GePd5 (C2/m) by r²SCAN (remark: metallic, and in good metals electrons carry most of the heat) => bulk modulus divided by modulus of rigidity 4.33, longitudinal wave velocity 4.46 km/s, transverse sound velocity 1.88 km/s, Debye sound velocity vD 2.12 km/s, Debye temperature 257 K, minimum lattice thermal conductivity 0.75 W/(m K)
Ti3MoGa2C2 (P3m1) by r²SCAN (remark: metallic, and in good metals electrons carry most of the heat) => bulk modulus divided by modulus of rigidity 1.34, longitudinal wave velocity 7.29 km/s, transverse sound velocity 4.46 km/s, Debye sound velocity vD 4.92 km/s, Debye temperature 617 K, minimum lattice thermal conductivity 1.6 W/(m K)
MnNi8Y3 (R3m) by r²SCAN (remark: metallic, and in good metals electrons carry most of the heat) => bulk modulus divided by modulus of rigidity 2.54, longitudinal wave velocity 5.18 km/s, transverse sound velocity 2.63 km/s, Debye sound velocity vD 2.95 km/s, Debye temperature 361 K, minimum lattice thermal conductivity 0.98 W/(m K)
Sr2Zn3O5 (Immm) by r²SCAN => bulk modulus divided by modulus of rigidity 2.13, longitudinal wave velocity 5.88 km/s, transverse sound velocity 3.16 km/s, Debye sound velocity vD 3.53 km/s, Debye temperature 448 K, minimum lattice thermal conductivity 1.2 W/(m K)
MoNbRu (P4/nmm) by r²SCAN (remark: metallic, and in good metals electrons carry most of the heat) => bulk modulus divided by modulus of rigidity 2.56, longitudinal wave velocity 5.99 km/s, transverse sound velocity 3.04 km/s, Debye sound velocity vD 3.41 km/s, Debye temperature 403 K, minimum lattice thermal conductivity 1.1 W/(m K)
CoGa2Ir2NiTi2 (P-4m2) by r²SCAN (remark: metallic, and in good metals electrons carry most of the heat) => bulk modulus divided by modulus of rigidity 3.28, longitudinal wave velocity 5.13 km/s, transverse sound velocity 2.39 km/s, Debye sound velocity vD 2.69 km/s, Debye temperature 336 K, minimum lattice thermal conductivity 0.97 W/(m K)
Al2Ir2MnTi2Zn (P-4m2) by r²SCAN (remark: metallic, and in good metals electrons carry most of the heat) => bulk modulus divided by modulus of rigidity 1.88, longitudinal wave velocity 5.94 km/s, transverse sound velocity 3.31 km/s, Debye sound velocity vD 3.69 km/s, Debye temperature 457 K, minimum lattice thermal conductivity 1.2 W/(m K)
oxammite ((NH4)2C2O4·H2O) by r2SCAN+rVV10 => bulk modulus divided by modulus of rigidity 2.44, longitudinal wave velocity 5.50 km/s, transverse sound velocity 2.83 km/s, Debye sound velocity vD 3.17 km/s, Debye temperature 476 K, minimum lattice thermal conductivity 1.6 W/(m K)
portlandite (hydrated lime) by r2SCAN+rVV10 => bulk modulus divided by modulus of rigidity 1.72, longitudinal wave velocity 5.73 km/s, transverse sound velocity 3.28 km/s, Debye sound velocity vD 3.64 km/s, Debye temperature 495 K, minimum lattice thermal conductivity 1.4 W/(m K) [observed: longitudinal speed of sound = 5.2 km/s (single crystal, Brillouin scattering), transverse speed of sound = 3.08 km/s (single crystal, Brillouin scattering)]
C2NiTi4 (Cmcm) by r²SCAN (remark: metallic, and in good metals electrons carry most of the heat) => bulk modulus divided by modulus of rigidity 1.69, longitudinal wave velocity 8.15 km/s, transverse sound velocity 4.69 km/s, Debye sound velocity vD 5.21 km/s, Debye temperature 670 K, minimum lattice thermal conductivity 1.8 W/(m K)
Co7H4O24P6 (P-1) by r2SCAN+U => bulk modulus divided by modulus of rigidity 2.25, longitudinal wave velocity 6.86 km/s, transverse sound velocity 3.62 km/s, Debye sound velocity vD 4.05 km/s, Debye temperature 554 K, minimum lattice thermal conductivity 1.7 W/(m K)
Au2In3 (P6_3/mmc) by r²SCAN (remark: metallic, and in good metals electrons carry most of the heat) => bulk modulus divided by modulus of rigidity 3.84, longitudinal wave velocity 3.13 km/s, transverse sound velocity 1.38 km/s, Debye sound velocity vD 1.55 km/s, Debye temperature 162 K, minimum lattice thermal conductivity 0.40 W/(m K)
Fe6GeV (P4/mmm) by r²SCAN (remark: metallic, and in good metals electrons carry most of the heat) => bulk modulus divided by modulus of rigidity 2.32, longitudinal wave velocity 5.21 km/s, transverse sound velocity 2.72 km/s, Debye sound velocity vD 3.05 km/s, Debye temperature 396 K, minimum lattice thermal conductivity 1.1 W/(m K)
K4O12SrU3 (Im-3m) by r²SCAN => bulk modulus divided by modulus of rigidity 2.14, longitudinal wave velocity 5.39 km/s, transverse sound velocity 2.89 km/s, Debye sound velocity vD 3.23 km/s, Debye temperature 378 K, minimum lattice thermal conductivity 0.96 W/(m K)
Au2N2Sr5 (C2/m) by r2SCAN+rVV10 (remark: metallic, and in good metals electrons carry most of the heat) => bulk modulus divided by modulus of rigidity 2.44, longitudinal wave velocity 3.11 km/s, transverse sound velocity 1.60 km/s, Debye sound velocity vD 1.79 km/s, Debye temperature 174 K, minimum lattice thermal conductivity 0.37 W/(m K)
NiPt3Cu2 (P4/mmm) by r²SCAN (remark: metallic, and in good metals electrons carry most of the heat) => bulk modulus divided by modulus of rigidity 2.90, longitudinal wave velocity 4.47 km/s, transverse sound velocity 2.17 km/s, Debye sound velocity vD 2.44 km/s, Debye temperature 306 K, minimum lattice thermal conductivity 0.87 W/(m K)